Q: What does GFN1-xTB (tight binding) give for trigonal ordered Si0.125Ge0.875 in P3m1, no. 156?
A: The V/N is 24.0 Å3/atom.

Q: What does PBEsol give for tetragonal CaLa2S4 in I-42d, no. 122 (under biaxial strain of +2% in the (001) plane)?
A: The V/N is 23.0 Å3/atom.

Q: What does MACE-MPA-0 (machine-learned potential) give for trigonal Ti3Nb3C4 in P-3m1, no. 164 (at a pressure of 10 GPa)?
A: The V/N is 12.4 Å3/atom.

Q: What does PBE+rVV10L give for Au in Fm-3m?
A: The V/N is 17.7 Å3/atom.
As measured, it has a volume of 16.96 Å³/atom (diffraction).

Q: What does PBEsol give for monoclinic YLuSi2O7 in C2, no. 5 (+1% [001] uniaxial strain)?
A: The V/N is 12.7 Å3/atom.

Task: estimate the LDA result for cubic GeBr4 in P-43m, no. 215.
Answer: V/N 31.5 Å3/atom
Measurements on GeBr4 (P21/c) find a volume of 34.68 Å³/atom (93 K, diffraction).

Q: What does MACE-MPA-0 (machine-learned potential) give for tetragonal Fe8Co7Ni in P4/mmm, no. 123?
A: The V/N is 11.7 Å3/atom.

Task: estimate the PBE result for β-Ga2O3 (-1% [010] uniaxial strain).
Answer: V/N 11.0 Å3/atom
In experiments on unstrained Ga2O3 (C2/m), the volume is 10.44 Å³/atom (273 K, diffraction).

Q: What does PET-MAD-S 1.6 (machine-learned potential) give for ZrMoCN in P-3m1 (+3% biaxial strain in the (0001) plane)?
A: The V/N is 12.2 Å3/atom.

Task: estimate the SevenNet-l3i5 (machine-learned potential) result for tetragonal Mn2Pd3Ag3 in I4mm, no. 107 (+0.75% [001] uniaxial strain).
Answer: V/N 16.2 Å3/atom

Task: estimate the PBE+D3(BJ) result for CuPt-ordered In0.5Ga0.5Sb in R3m, no. 160 (under biaxial strain of -0.8% in the (0001) plane).
Answer: V/N 32.0 Å3/atom

Task: estimate the PBEsol result for orthorhombic Ta3VO8 in Immm, no. 71 (at a pressure of 20 GPa).
Answer: V/N 10.6 Å3/atom